- Mo2Ni9Ti in #160, -1% uniaxial strain along [0001]: GGA-PBEsol lattice constant a 5.029 Å, lattice constant c 18.68 Å, density 9.349 g/cm³, mean distance to the nearest neighbour 2.488 Å, shortest distance from Ni to its first shell of neighbours 2.456 Å, longest distance from Ni to its first shell of neighbours 2.612 Å
- HgCd2S2Se in P3m1, -1.6% biaxial strain in the (0001) plane: GGA-PBEsol lattice constant a 4.125 Å, lattice constant c 10.42 Å, density 6.150 g/cm³, mean distance to the nearest neighbour 2.531 Å, shortest distance from S to its first shell of neighbours 2.504 Å, longest distance from S to its first shell of neighbours 2.545 Å
- Bi2IO4Pr in #123, at 16 GPa: GGA-PBEsol lattice constant a 3.853 Å, lattice constant c 8.473 Å, density 9.900 g/cm³, mean distance to the nearest neighbour 2.359 Å, shortest distance from Bi to its first shell of neighbours 2.208 Å, longest distance from Bi to its first shell of neighbours 2.208 Å [experimental value: Bi2IO4Pr (P4/mmm) at ambient pressure: a = 3.969, c = 9.619 Å (diffraction)]
- La2O6PbSn in #123: GGA-PBEsol lattice constant a 4.231 Å, lattice constant c 8.454 Å, density 7.677 g/cm³, mean distance to the nearest neighbour 2.252 Å